{"compound": "epsilon-Hf₃N₂", "method": "r²SCAN", "density of states within about 0.2 eV of the Fermi energy [states/eV per atom]": 0.254, "polarization-averaged intraband plasma energy [eV]": 3.619, "unscreened plasma energy in the basal plane [eV]": 3.246, "Drude plasma frequency for light polarized along c [eV]": 4.269, "direction-averaged resistivity scaling figure of merit (ρ_0λ) [10⁻¹⁶ Ω m²]": 20.47, "ρ_0λ within the basal plane [10⁻¹⁶ Ω m²]": 23.27}
{"compound": "WTaHf", "space_group": "Imma", "method": "GGA-PBEsol", "calculated band gap [eV]": 0.0}
{"compound": "Hf5ScRu4Ga2", "space_group": "I4/mmm", "method": "r²SCAN", "formation enthalpy [eV/atom]": -0.7}
{"compound": "luzonite-type In₀.₂₅Ga₀.₇₅N", "system": "+2% [110] uniaxial strain", "observed": "In0.25Ga0.75N (alloy, wurtzite, P63mc): band gap = 2.71 eV (film, spectroscopic ellipsometry)", "method": "HSE", "calculated band gap [eV]": 2.0}
{"compound": "TlSiS₃", "space_group": "P3̄1m", "system": "biaxially strained by +0.5% in the (0001) plane", "method": "vdW-DF3-opt1", "softest optical mode frequency at q = 0 (negative if unstable) [cm^-1]": 24.75}
{"compound": "Ti₅SiMo₂Ru₄", "space_group": "I4/mmm", "method": "r²SCAN", "formation enthalpy [eV/atom]": -0.6}
{"compound": "InSrGe", "space_group": "C2/m", "method": "r²SCAN", "room-temperature resistivity [μΩ cm]": 48}
{"compound": "CuCdY₂", "space_group": "P4/mmm", "method": "GGA-PBEsol", "direction-averaged resistivity scaling figure of merit (ρ_0λ) [10⁻¹⁶ Ω m²]": 16.32, "ρ_0λ within the basal plane [10⁻¹⁶ Ω m²]": 18.95, "c-axis resistivity–mean free path product [10⁻¹⁶ Ω m²]": 12.78, "ν (Hill average)": 0.304, "speed of sound (longitudinal, polycrystalline) [km s⁻¹]": 4.160, "polycrystalline shear wave velocity [km s⁻¹]": 2.208}
{"compound": "FeTiBa₂O₆", "space_group": "Fm3̄m", "method": "PET-OMat-S (machine-learned potential)", "remark": "without LO-TO splitting", "highest phonon wavenumber at q = 0 (without LO–TO splitting) [cm^-1]": 647}
{"compound": "Mg2Si2P3As", "space_group": "C2", "method": "mTASK", "calculated band gap [eV]": 2.4}
{"compound": "Ag2W3Mo3O16", "space_group": "C2", "method": "GGA-PBEsol", "cell volume per atom [Å3/atom]": 12}
{"compound": "NiRh₅", "space_group": "P4/mmm", "method": "SevenNet-l3i5 (machine-learned potential)", "Γ-point frequency of the computational cell's topmost phonon branch [cm^-1]": 294.3}